Simulation summary

compound	symmetry	case	method	result	experiment
rhombohedral caesium germanium chloride	-	gap: HSE06, wavelength: 589, thickness: 500	an independent-particle absorption spectrum (r2SCAN+rVV10, shifted to HSE06's gap)	calculated energy of the absorption threshold above the fundamental gap 0.02 eV; spread in the absorption edge across light polarizations 0.09 eV; absorption coefficient at 589 nm 0.00 per μm; theoretical maximum solar cell efficiency for a film 500 nm thick 13.2 %; refractive index at 589 nm 2.17; birefringence (λ = 589 nm) 0.057	-
Rb2CaHf11N16	P-3m1	gap: HSE06, wavelength: 589, thickness: 500	an independent-particle absorption spectrum (r2SCAN, shifted to HSE06's gap)	calculated energy of the absorption threshold above the fundamental gap 0.62 eV; refractive index at 589 nm 2.67; birefringence (λ = 589 nm) 0.317	-
C11H9O10	P-3	gap: G0W0, wavelength: 589, thickness: 500	an independent-particle absorption spectrum (r2SCAN, shifted to G0W0's gap)	calculated energy of the absorption threshold above the fundamental gap 1.46 eV; refractive index at 589 nm 1.45; birefringence (λ = 589 nm) 0.051	-
Cu5In2Al3O10	P-1	gap: HSE06, wavelength: 589, thickness: 500	an independent-particle absorption spectrum (r2SCAN, shifted to HSE06's gap)	calculated energy of the absorption threshold above the fundamental gap 1.42 eV; refractive index at 589 nm 2.21; birefringence (λ = 589 nm) 0.294	-
rhombohedral perovskite lanthanum aluminum oxide	-	gap: HSE06, wavelength: 589, thickness: 500	an independent-particle absorption spectrum (r2SCAN, shifted to HSE06's gap)	calculated energy of the absorption threshold above the fundamental gap 0.50 eV; spread in the absorption edge across light polarizations 0.13 eV; absorption coefficient at 589 nm 0.00 per μm; theoretical maximum solar cell efficiency for a film 500 nm thick 0.0 %; refractive index at 589 nm 2.05; birefringence (λ = 589 nm) 0.012	refractive index 2 (at 1240 nm, spectroscopic ellipsometry)
CdP2O6	I-4	gap: HSE06, wavelength: 589, thickness: 500	an independent-particle absorption spectrum (r2SCAN, shifted to HSE06's gap)	calculated energy of the absorption threshold above the fundamental gap 0.25 eV; spread in the absorption edge across light polarizations 0.04 eV; absorption coefficient at 589 nm 0.00 per μm; theoretical maximum solar cell efficiency for a film 500 nm thick 0.0 %; refractive index at 589 nm 1.58; birefringence (λ = 589 nm) 0.030	-
CsKMg2F6	Fm-3m	gap: HSE06, wavelength: 589, thickness: 500	an independent-particle absorption spectrum (r2SCAN, shifted to HSE06's gap)	calculated energy of the absorption threshold above the fundamental gap 0.02 eV; refractive index at 589 nm 1.49; birefringence (λ = 589 nm) 0.000	-
TlZnF3	Pm-3m	gap: HSE06, wavelength: 589, thickness: 500	an independent-particle absorption spectrum (r2SCAN, shifted to HSE06's gap)	calculated energy of the absorption threshold above the fundamental gap 0.16 eV; refractive index at 589 nm 1.86; birefringence (λ = 589 nm) 0.000	-
CdSO4 (cadmium(II) sulfate)	Cmcm	gap: HSE06, wavelength: 589, thickness: 500	an independent-particle absorption spectrum (r2SCAN, shifted to HSE06's gap)	calculated energy of the absorption threshold above the fundamental gap 1.32 eV; spread in the absorption edge across light polarizations 0.35 eV; absorption coefficient at 589 nm 0.00 per μm; theoretical maximum solar cell efficiency for a film 500 nm thick 0.0 %; refractive index at 589 nm 1.72; birefringence (λ = 589 nm) 0.017	-
calcite-type aluminium orthoborate	-	gap: HSE06, wavelength: 193, thickness: 500	an independent-particle absorption spectrum (r2SCAN, shifted to HSE06's gap)	calculated energy of the absorption threshold above the fundamental gap 0.59 eV; refractive index at 193 nm 1.85; birefringence (λ = 193 nm) 0.091	-